DFT results

* TiSe2 (Fd-3m): PBEsol bulk modulus 49 GPa
* ZrIrRhIn (I-4m2): MACE-MPA-0 (machine-learned potential) bulk modulus 186 GPa
* Rb3KBr2Cl2F4 (Amm2): SevenNet-l3i5 (machine-learned potential) bulk modulus 13 GPa
* GaHg2AgSe4 (I-42m): SevenNet-l3i5 (machine-learned potential) bulk modulus 45 GPa
* HgCuSe2 (P3m1): PBEsol bulk modulus 62 GPa
* In2S3 (C2/m): PET-OMAD-S (machine-learned potential) bulk modulus 43 GPa [experiment: In2S3 (I41/amd): bulk modulus 57 GPa (powder, 300 K, synchrotron X-ray diffraction in a diamond anvil cell)]
* Nb2CSi (Imm2): PET-MAD-S 1.6 (machine-learned potential) bulk modulus 213 GPa
* RhTiLiGe (F-43m): PBEsol bulk modulus 157 GPa
* Ca2PtB (R3m): PBEsol bulk modulus 46 GPa
* Sc2ZrAlN (P4/mmm): PBEsol bulk modulus 130 GPa
* In3Ga2N5 (I-4m2): PET-OMAD-S (machine-learned potential) bulk modulus 147 GPa
* AlZn3Ag2 (R-3m): PET-MAD-S 1.6 (machine-learned potential) bulk modulus 93 GPa